Simulation summary

ZrTiC$_{2}$(11$\bar{2}$0) surface (space group R$\bar{3}$m, rhombohedral), 6.4 Å thick layer by DFT (LDA) → E$_{vac}$ − E$_{F}$ 3.27 eV
TiAlN$_{2}$(11$\bar{2}$0) surface (space group P3m1, trigonal), 7.9 Å thick layer by DFT-PBEsol → E$_{vac}$ − E$_{F}$ 3.22 eV
SrZrAg$_{2}$Ga$_{2}$(1 0 0) surface (space group Imm2, orthorhombic), 8.6 Å thick layer by DFT-PBE → E$_{vac}$ − E$_{F}$ 3.45 eV
ZrWC$_{2}$, (11$\bar{2}$0)-cut slab, around 9 Å in thickness, indices relative to the ordered structure's axes, outermost W exchanged for Ti by DFT (LDA) → E$_{vac}$ − E$_{F}$ 2.96 eV
HfZrTiN$_{3}$(0 1 0) surface (space group Imm2, orthorhombic), 8.9 Å thick layer by DFT-PBEsol → E$_{vac}$ − E$_{F}$ 2.41 eV
YPb$_{3}$(1 1 1) surface (space group Pm$\bar{3}$m, cubic), 14.1 Å thick layer by DFT-PBE → E$_{vac}$ − E$_{F}$ 3.68 eV
ZrPtGe$_{2}$(1 0 0) surface (space group Pmn2$_{1}$, orthorhombic), 4.1 Å thick layer by DFT-PBE → E$_{vac}$ − E$_{F}$ 4.47 eV
V$_{2}$CB(1 1 0) surface (space group P4/mmm, tetragonal), 4.2 Å thick layer by DFT (LDA) → E$_{vac}$ − E$_{F}$ 4.89 eV
HfAl, (11$\bar{2}$0)-cut slab, roughly 8 angstroms thick by DFT-r2SCAN → E$_{vac}$ − E$_{F}$ 3.18 eV
WMoTe$_{3}$S, atomically thin sheet by optB88-vdW (remark: doubtful) → E$_{vac}$ − E$_{F}$ 4.44 eV
ZrVSi(1 0 0) surface (space group P4/nmm, tetragonal), 3.7 Å thick layer by DFT-PBE → E$_{vac}$ − E$_{F}$ 3.75 eV
SrAlSi(11$\bar{2}$0) surface (space group P$\bar{6}$m2, hexagonal), 8.5 Å thick layer by r2SCAN+D4 → E$_{vac}$ − E$_{F}$ 3.75 eV
PdPTe (space group Cm), (010) surface, 5.4 Å film by DFT-PBEsol → E$_{vac}$ − E$_{F}$ 4.66 eV
PdNiGeSi, (010)-cut slab, with a thickness of about 12 Å, orientation given in the ordered crystal's own axes by WC → E$_{vac}$ − E$_{F}$ 4.79 eV
MnP-type PtGe (space group Pnma), (001) surface, 9.1 Å film by DFT-PBE → E$_{vac}$ − E$_{F}$ 4.68 eV
TiSSe (space group P3m1, trigonal), atomically thin sheet, 1-layer by DFT (LDA) (remark: doubtful) → E$_{vac}$ − E$_{F}$ 5.63 eV
Cr, (001)-cut slab, about 10 Å thick, with manganese in place of the outermost chromium by DFT-PBEsol (remark: doubtful) → E$_{vac}$ − E$_{F}$ 4.06 eV
4H-NbSe2 (space group P-6m2), sheet, 1 layer by rev-vdW-DF2 → E$_{vac}$ − E$_{F}$ 5.74 eV [lab value: NbSe2 (P63/mmc): work function = 5.9 eV]
AlCu(10$\bar{1}$0) surface (space group R$\bar{3}$m, rhombohedral), 7.1 Å thick layer by AM05 → E$_{vac}$ − E$_{F}$ 4.13 eV
Ni$_{2}$GeSi(0 1 0) surface (space group Pmc2$_{1}$, orthorhombic), 5.7 Å thick layer by DFT-PBE → E$_{vac}$ − E$_{F}$ 4.39 eV
B$_{3}$Sb$_{2}$As(1 0 0) surface (space group Imm2, orthorhombic), 5.4 Å thick layer by DFT-PBEsol → E$_{vac}$ − E$_{F}$ 5.19 eV
PdAg$_{2}$(1 0 0) surface (space group C2/m, monoclinic), 4.6 Å thick layer by DFT-PBEsol → E$_{vac}$ − E$_{F}$ 4.90 eV
ScSbSe$_{2}$Te (space group R3m, rhombohedral), atomically thin sheet, 2-layer slab by PBE+D3(BJ) (remark: doubtful) → E$_{vac}$ − E$_{F}$ 5.54 eV
GeSe$_{2}$, (110)-cut slab, about 7 Å thick, with oxygen in place of the outermost selenium by RPBE+D3 → E$_{vac}$ − E$_{F}$ 4.71 eV
PtNiSi2 (space group P4mm), (110) surface, 4.6 Å film by DFT-PBEsol → E$_{vac}$ − E$_{F}$ 5.00 eV
AgAl, (11$\bar{2}$0)-cut slab, roughly 9 angstroms thick by DFT-PBE → E$_{vac}$ − E$_{F}$ 4.08 eV
AlB2-type NbB$_{2}$(11$\bar{2}$0) surface (space group P6/mmm, hexagonal), 6.2 Å thick layer by DFT-PBEsol → E$_{vac}$ − E$_{F}$ 4.86 eV [lab value: NbB2 (P6/mmm): work function = 3.65 eV (probably effective work function, thermionic emission)]
CuSnO$_{2}$ (space group P4mm, tetragonal), atomically thin sheet, 3-layer slab by DFT (LDA) (remark: doubtful) → E$_{vac}$ − E$_{F}$ 5.20 eV
In4GaAs2Bi3 (space group I-4m2), (100) surface, 6.9 Å film by DFT-PBE → E$_{vac}$ − E$_{F}$ 4.23 eV
WC-type NbN (space group P-6m2), (11-20) surface, 13.2 Å film by PW91 → E$_{vac}$ − E$_{F}$ 4.12 eV [lab value: NbN (phase not stated): work function = 3.92 eV]
TiWAsP(0 1 0) surface (space group Imm2, orthorhombic), 5.0 Å thick layer by DFT-PBEsol → E$_{vac}$ − E$_{F}$ 4.45 eV
Cu2Sb-type MnAlGe(1 0 0) surface, 7.7 Å thick layer by DFT (LDA) → E$_{vac}$ − E$_{F}$ 4.58 eV